Simulation summary

Calculations on Zn2Pt3V [P4/mmm] (-0.8% biaxial strain in the (001) plane) with SevenNet-l3i5 (machine-learned potential) yield a mean atomic volume of 15 A^3/atom.
With r2SCAN, we obtain for Mo2TiSi3Ge3 [C2] (+1.2% uniaxial strain along [010]) a mean atomic volume of 14 A^3/atom.
With r2SCAN, we obtain for ScLaO2Se [Cmcm] (+3.6% uniaxial strain along [100]) a mean atomic volume of 18 A^3/atom.
With HISS, we obtain for BaSr3Pt4Te4 [C2/m] (-0.5% uniaxial strain along [010]) a mean atomic volume of 27 A^3/atom.
Calculations on AgAuGa8 [C222] with r2SCAN yield a mean atomic volume of 18 A^3/atom.
Calculations on Al5NPAs3 [R3m] (at 6 GPa) with HSE06 yield a mean atomic volume of 19 A^3/atom.
With r2SCAN+rVV10, we obtain for C12H12Br2Cl2AuN2 [P-1] a mean atomic volume of 12 A^3/atom.
Calculations on NbAl4C5 [I4/m] with r2SCAN yield a mean atomic volume of 10 A^3/atom.
With HSE12s, we obtain for hexagonal WC [P-6m2] a mean atomic volume of 10 A^3/atom. When it is measured, the volume is 10.38 Å³/atom (300 K, diffraction).
With r2SCAN, we obtain for Ni3Rh3IrMo [P-4m2] a mean atomic volume of 13 A^3/atom.
With HISS, we obtain for SnNbTiHf [P4mm] (+1.6% biaxial strain in the (001) plane) a mean atomic volume of 20 A^3/atom.
With MACE-MPA-0 (machine-learned potential), we obtain for SnAl4GeTe2 [I-4] a mean atomic volume of 29 A^3/atom.
Calculations on Co4Cu5Ni [P2/m] (+1.6% uniaxial strain along [100]) with r2SCAN yield a mean atomic volume of 11 A^3/atom.
With SevenNet-l3i5 (machine-learned potential), we obtain for Pt8Ag [I4/mmm] a mean atomic volume of 16 A^3/atom.
Calculations on Cs3SO4H [P-43m] with PBEsol yield a mean atomic volume of 23 A^3/atom.
With r2SCAN+D3(BJ), we obtain for Cu7Pd3 [C2/m] (+2.4% uniaxial strain along [001]) a mean atomic volume of 12 A^3/atom.
Calculations on RhV7 [Im-3m] with PET-OMAD-S (machine-learned potential) yield a mean atomic volume of 13 A^3/atom.
Calculations on KGeO [I4/mmm] with PBEsol yield a mean atomic volume of 22 A^3/atom.
With PET-OMat-S (machine-learned potential), we obtain for Sn2AuSb3 [Cc] a mean atomic volume of 35 A^3/atom.
With PBEsol, we obtain for Ga3BN2P2 [P3m1] a mean atomic volume of 14 A^3/atom.
Calculations on In2Ti3Ta3 [I4mm] with SOGGA yield a mean atomic volume of 18 A^3/atom.
With MACE-MPA-0 (machine-learned potential), we obtain for TiRh3 [Pm-3m] (+1.2% biaxial strain in the (110) plane) a mean atomic volume of 15 A^3/atom. When unstrained TiRh3 (Pm-3m) is measured, the volume is 13.96 Å³/atom (diffraction).
With vdW-DF-cx, we obtain for Al2GaIn3As6 [Cm] a mean atomic volume of 26 A^3/atom.
With HISS, we obtain for Ir7Ni2Fe2Mn [Cmm2] (remark: doubtful) a mean atomic volume of 14 A^3/atom.